Simulation summary

DFT-r2SCAN gives LaGaSe2 (space group P21/m) a mean atomic volume of 25 Å³ per atom.

r2SCAN+rVV10 gives tetragonal ZnFe2Ti3 (space group P4/mmm) (P = 7.5 GPa) a mean atomic volume of 13 Å³ per atom.

PET-OMat-S (machine-learned potential) gives tetragonal Ga2ZnMgSr (space group I-4m2) (P = 4 GPa) a mean atomic volume of 21 Å³ per atom.

PET-MAD-S 1.6 (machine-learned potential) gives monoclinic CuLiSi4P6 (space group Cm) a mean atomic volume of 18 Å³ per atom.

DFT-r2SCAN predicts that LuScN2 (space group Cmmm) has a mean atomic volume of 12 Å³ per atom.

DFT-HSE06 predicts that CoNiP (space group P4/nmm) has a mean atomic volume of 11 Å³ per atom.

r2SCAN+SOC predicts that tetragonal SnHgK2Se4 (space group I-42m) (P = 2 GPa) has a mean atomic volume of 27 Å³ per atom. In the lab, SnHgK2Se4 (I-42m) at ambient pressure shows a volume of 28.27 Å³/atom (diffraction).

MACE-MPA-0 (machine-learned potential) predicts that monoclinic Li2ThSr2S5 (space group C2/m) has a mean atomic volume of 23 Å³ per atom.

r2SCAN+SOC gives tetragonal CuAu2SbSe4 (space group I-42m) (P = 0.5 GPa) a mean atomic volume of 25 Å³ per atom.

PET-MAD-S 1.6+D3(BJ) (machine-learned potential) gives In2GaAl2N5 (space group Imm2) a mean atomic volume of 12 Å³ per atom.

DFT-PBEsol gives rhombohedral Al2In3As5 (space group R3m) (P = 3 GPa) a mean atomic volume of 25 Å³ per atom.

DFT-HSE06 predicts that tetragonal AlK2H5 (space group P4/mmm) has a mean atomic volume of 16 Å³ per atom.

PET-OMat-S (machine-learned potential) gives orthorhombic V5Ge (space group Cmmm) a mean atomic volume of 14 Å³ per atom.

rVV10 gives rhombohedral SbN9 (space group R-3) (P = 6 GPa) a mean atomic volume of 12 Å³ per atom.

r2SCAN+D3(BJ) predicts that tetragonal SnZn2SiAs4 (space group I-4) has a mean atomic volume of 23 Å³ per atom.

DFT (LDA) gives RbGaH4 (space group F-43m) (-0.5% biaxial strain in the (111) plane) a mean atomic volume of 15 Å³ per atom.

DFT (LDA) gives cubic MoWV2 (space group Fm-3m) (P = 3 GPa) a mean atomic volume of 14 Å³ per atom.

PET-OMAD-S (machine-learned potential) gives YNi2Ge2 (space group I4/mmm) a mean atomic volume of 16 Å³ per atom.

rVV10 gives B19 PtV (+4.5% [001] uniaxial strain) a mean atomic volume of 15 Å³ per atom. Experiment gives unstrained PtV (P4/mmm) a volume of 14.08 Å³/atom (diffraction).

HSEsol gives Al5P2Sb3 (space group I-4m2) a mean atomic volume of 25 Å³ per atom.

DFT-HSE06 gives tetragonal HfNbCN (space group I-4m2) a mean atomic volume of 11 Å³ per atom.

rVV10 predicts that trigonal Sn3HfSSe7 (space group P3m1) has a mean atomic volume of 26 Å³ per atom.

MACE-MPA-0 (machine-learned potential) predicts that hexagonal SnPdLa (space group P-6m2) has a mean atomic volume of 25 Å³ per atom.

DFT-PBEsol predicts that orthorhombic HfSrO3 (space group Cmcm) (ε_biax = +1.5% in the (001) plane) has a mean atomic volume of 14 Å³ per atom.

OFR2 predicts that 2H-Au has a mean atomic volume of 17 Å³ per atom. In experiments on Au (P63/mmc), the volume is 17.77 Å³/atom (diffraction).

DFT-PBEsol gives cubic SnZrRa2O6 (space group Fm-3m) a mean atomic volume of 15 Å³ per atom.

DFT-r2SCAN gives orthorhombic PdCaH4 (space group Immm) a mean atomic volume of 11 Å³ per atom.

DFT-PBEsol predicts that orthorhombic AlGaAsSb (space group Pmm2) has a mean atomic volume of 26 Å³ per atom.

DFT-PBEsol predicts that rhombohedral B4PAsSb2 (space group R3m) has a mean atomic volume of 15 Å³ per atom.

DFT-HSE06 gives hexagonal GaTi6Si (space group P-6m2) a mean atomic volume of 16 Å³ per atom.

DFT-r2SCAN gives orthorhombic CuZnPt2Ba4Sb4 (space group Imm2) (-3% [001] uniaxial strain) a mean atomic volume of 30 Å³ per atom.

DFT-r2SCAN gives Ga2Al2N3As (space group Cmm2) a mean atomic volume of 13 Å³ per atom.